Computed values

bismuth yttrium oxide (BiYO3) (space group #156)
functional: DFT-PBE
theoretical bandgap energy: 2.42 eV
observed: BiYO3 (defective fluorite-type cubic, Fm-3m): smallest direct gap 3.6 eV (film, spectroscopic ellipsometry and optical transmission)

PtPd2Ni3Si3 (space group Amm2), (010) surface, 21.3 Å film
functional: DFT-PBE
electron work function: 4.73 eV

NiPt (space group R-3m)
functional: DFT (LDA)
net spin moment: 0.42 μ_B/atom
observed: Ni0.5Pt0.5 (alloy, Fm-3m): saturation moment per atom 0.22 μB (average moment per atom)

BiSb3SeTe5 (space group #8), P dopant on a Se site (P(Se)), sublattice concentration 1/4
functional: revPBE+D3(BJ)
energy of substitution: 1.16 eV

In-Sn compound InSn (space group #123), (110) facet, 9.4 Å thick
functional: DFT-PBE
surface energy: 0.42 J/m²

TiSiO4 (space group Cmmm)
functional: rSCAN
remark: doubtful: it includes the strain energy of another functional's geometry
formation energy: -3.07 eV/atom

wurtzite InP (space group P63mc)
functional: PET-OMAD-S+D3(BJ) (machine-learned potential)
volume per atom: 24.7 Å^3/atom
observed: InP (F-43m): volume 25.03 Å³/atom (diffraction)

calcium silver phosphide (CaAg2P2) (space group #139)
functional: DFT (LDA)
remark: doubtful: it includes the strain energy of another functional's geometry
formation energy: -0.43 eV/atom

WSSe (space group #160), isolated sheet, number of layers: 2
functional: optB86b-vdW
remark: doubtful
ionization potential (IP): 4.45 eV

yttrium gold germanide (YAuGe) (space group #186), (11-20) facet, 6.7 Å thick
functional: DFT-PBE
electron work function: 4.18 eV

β-Si3N4
functional: PBE+D3(BJ)
theoretical bandgap energy: 4.14 eV
observed: Si3N4 (amorphous): band gap 5.0 eV (298 K)

TaVO4 (space group Cmmm), (100) surface, 6.6 Å film
functional: vdW-DF
electron work function: 4.44 eV

PdPtTe2 (space group R3m)
functional: rev-vdW-DF2
DOS within ~0.4 eV of EF: 0.490 states/eV per atom

TiMoC (space group P3m1)
functional: DFT-r2SCAN
DOS within ~0.4 eV of EF: 0.513 states/eV per atom

MoCrSi2 (space group P21), (001) surface, 14.1 Å film
functional: DFT (LDA)
electron work function: 4.41 eV

Co3NiFe4 (space group Im-3m)
functional: DFT-r2SCAN
DOS within ~0.4 eV of EF: 0.658 states/eV per atom
spin polarization P close to the Fermi level: -60.52 %
largest local magnetic moment (spin contribution): 3.112 μ_B